## alpha-lithium iodate, neutral missing O atom, calculated in a cell of 30 atoms
PBE results
calculated widest band gap in the vicinity of the Fermi level: 2.079 eV
calculated highest occupied to lowest unoccupied eigenvalue gap: 2.079 eV
experiment: undoped LiIO3 (P63): band gap 4.43 eV (experimental indirect gap at room temperature)